We ran DFT-r2SCAN on RuW₂Se₄ (P1̄, No. 2) and found that its electron density of states mass is 1.9 m_e, its effective density of conduction states at 300 K is 6.7e+19 per cm³, its distance to the next conduction band is 0.34 eV, its hole mass is 0.93 m_e, its hole density of states mass is 1.5 m_e and its effective density of valence states at 300 K is 4.5e+19 per cm³. When Cs₂La₂ZrSe₆ (C2/m, No. 12) is calculated with r2SCAN+rVV10, the mean Bader basin volume (Cs) is 39.1 Å³, the mean Bader basin volume (La) is 22.2 Å³, the mean Bader basin volume (Zr) is 13.8 Å³ and the mean Bader basin volume (Se) is 39.2 Å³. We ran r2SCAN+U on MgFeTiO₄ (P4₁, No. 76) and found that its nearest neighbours (Ti–O) is 1.88 Å, its nearest neighbours (Mg–O) is 1.97 Å and its nearest neighbours (Fe–O) is 2.03 Å. When Ca₂Ni₃RuP₄ (P4̄m2, No. 115) is calculated with DFT-r2SCAN, the energy of formation is -0.88 eV per atom. We ran DFT-r2SCAN on Sr₁₂Cu₆In (Im3̄, No. 204) and found that its states at the Fermi level is 0.78 per eV per atom. When Pd₄SnSb (C2/m, No. 12) is calculated with DFT-r2SCAN, the volume is 17.7 Å³ per atom. We ran r2SCAN+rVV10 on Na₄Ac₃NpS₈ (R3̄m, No. 166) and found that its sizes of spin moments (with spin-orbit coupling, Np) is 3.56 μB and its net spin moment (with spin-orbit coupling) is 3.87 μB per formula unit. We ran DFT-r2SCAN on Ta₃VCr₇Al (P3m1, No. 156) and found that its energy of formation is 0.05 eV per atom. When Cs₃Ag₂PuCl₉ (P3̄m1, No. 164) is calculated with r2SCAN+U, the states at the Fermi level per eV per atom of its element (Ag 4d) is 0.66, the states at the Fermi level per eV per atom of its element (Pu 6d) is 0.027, the states at the Fermi level per eV per atom of its element (Pu 5f) is 2.41 and the states at the Fermi level per eV per atom of its element (Cl 3p) is 0.20. When MgPt4Ga2Al (R-3m) is calculated with DFT-r2SCAN, the permittivity at 633 nm (ε1) is -6.5 and the permittivity at 633 nm (ε2) is 10. When Sc₇Sn₃N₂ (I4/mmm, No. 139) is calculated with DFT-r2SCAN, the volume is 19.3 Å³ per atom. When Na3Pr(BO3)2 (P21/c) is calculated with DFT-r2SCAN, the volume is 12.4 Å³ per atom. In experiments on it, the volume is 12.51 Å³/atom (293 K, diffraction). We ran r2SCAN+rVV10 on Sn₃Se (Pmm2, No. 25) and found that its field gradient Vzz (Se) is 3.34 ×10²¹ V/m² and its field gradient's asymmetry (Se) is 0.64. When MgZn₂Al₂ (I4/mmm, No. 139) is calculated with DFT-r2SCAN, the field gradient Vzz (Mg) is 0.41 ×10²¹ V/m², the field gradient's asymmetry (Mg) is 0.00, the quadrupole coupling size (Mg) is 1.97 MHz, the highest NQR line (Mg) is 0.590 MHz, the field gradient Vzz (Zn) is -6.21 ×10²¹ V/m² and the field gradient's asymmetry (Zn) is 0.00. We ran DFT-r2SCAN on BaSr₂NbO₅ (Immm, No. 71) and found that its Curie Weiss temperature is 452 K. When Y6PtAs2Se3 (C2/m) is calculated with DFT-r2SCAN, the wavelength (dip in reflectance) is 580 nm and the reflectance (dip in reflectance) is 21 %. When ZrNbAs (I4/mmm, No. 139) is calculated with DFT-r2SCAN, the interband ε2 (0.5 eV) is 45, the interband ε2 (0.75 eV) is 37, the interband ε2 (1 eV) is 37, the interband ε2 (1.25 eV) is 28, the interband ε2 (1.5 eV) is 27 and the interband ε2 (2 eV) is 22. When LiMn₃Cl₈ (C2/m, No. 12) is calculated with r2SCAN+U+rVV10, the electrons per atom (filled shells, Mn 3d) is 5.1, the band centre from the Fermi level (filled shells, Mn 3d) is -3.43 eV, the electrons per atom (filled shells, Cl 3p) is 5.6 and the band centre from the Fermi level (filled shells, Cl 3p) is -2.76 eV. When La₂GaSe (Cmcm, No. 63) is calculated with r2SCAN+rVV10, the field gradient Vzz (Ga) is -5.00 ×10²¹ V/m², the field gradient's asymmetry (Ga) is 0.52, the quadrupole coupling size (Ga) is 20.7 MHz, the highest NQR line (Ga) is 10.8 MHz, the field gradient Vzz (Se) is -3.18 ×10²¹ V/m² and the field gradient's asymmetry (Se) is 0.31. We ran DFT-r2SCAN on InSn₃ (P6̄m2, No. 187) and found that its plasma frequency is 9.22 eV, its rms Fermi velocity is 12.9 ×10⁵ m/s, its resistivity times mean free path is 7.82 ×10⁻¹⁶ Ω m², its lowest plasma frequency is 8.56 eV, its highest plasma frequency is 9.53 eV and its resistivity times mean free path along best axis is 7.32 ×10⁻¹⁶ Ω m². When PtAlO₂ (R3̄m, No. 166) is calculated with DFT-r2SCAN, the states at the Fermi level is 0.12 per eV per atom. When Ho₆FeBi₂ (P6̄2m, No. 189) is calculated with r2SCAN+rVV10 (remark: metallic, and in good metals electrons carry most of the heat), the bulk over shear modulus is 1.67, the longitudinal sound speed is 3.35 km/s, the transverse sound speed is 1.93 km/s, the mean sound speed is 2.14 km/s, the Debye temperature is 213 K and the minimum lattice thermal conductivity is 0.45 W/(m K). When Ca₃MoO₆ (P2₁/c, No. 14) is calculated with DFT-r2SCAN, the gap slope with pressure is 11.1 meV/GPa, the calculated gap slope with log volume is -1.45 eV, the calculated least direct gap slope with log volume is -0.77 eV and the hydrostatic bulk modulus is 130 GPa. When Tl₅PS₄Br₂ (Amm2, No. 38) is calculated with DFT-HSE06, the calculated least direct gap is 2.08 eV, the calculated band gap with spin-orbit coupling is 1.81 eV and the calculated least direct gap with spin-orbit coupling is 1.97 eV. When CuGe₂As₃ (Cc, No. 9) is calculated with DFT-r2SCAN, the bulk modulus is 72 GPa. When Fr₂UO₂S₂ (C2/m, No. 12) is calculated with r2SCAN+rVV10, the mean electron mass is 9.70 electron masses. We ran r2SCAN+rVV10 on C₁₇H₁₅NO₃ (P1̄, No. 2) and found that its nearest neighbours (H–N) is 1.01 Å, its nearest neighbours (C–H) is 1.08 Å, its nearest neighbours (C–O) is 1.21 Å, its nearest neighbours (C–C) is 1.38 Å and its nearest neighbours (C–N) is 1.38 Å. We ran r2SCAN shifted to the HSE06 gap on KBaY(BO₃)₂ (R3m, No. 160) and found that its refractive index at 589 nm (across c) is 1.76 and its refractive index at 589 nm (along c) is 1.70. We ran r2SCAN+rVV10 on C₁₆H₈F₄N₂ (C2/c, No. 15) and found that its mean Bader basin volume (C) is 9.5 Å³, its mean Bader basin volume (H) is 5.8 Å³, its mean Bader basin volume (N) is 15.7 Å³ and its mean Bader basin volume (F) is 13.7 Å³. When apatite-type Ba₂La₃Si₃O₁₂F is calculated with DFT-r2SCAN, the electrons per atom (filled shells, Si 3p) is 0.9, the band centre from the valence band top (filled shells, Si 3p) is -3.38 eV, the electrons per atom (filled shells, O 2p) is 5.1, the band centre from the valence band top (filled shells, O 2p) is -1.83 eV, the electrons per atom (filled shells, F 2p) is 5.5 and the band centre from the valence band top (filled shells, F 2p) is -3.76 eV. We ran DFT-r2SCAN on Mo₃N₂ (R3̄c, No. 167) and found that its mean Bader basin volume (Mo) is 13.2 Å³ and its mean Bader basin volume (N) is 8.6 Å³. We ran r2SCAN+rVV10 on NpSnCl₆ (R3̄, No. 148) and found that its mean electron mass is 5.00 electron masses.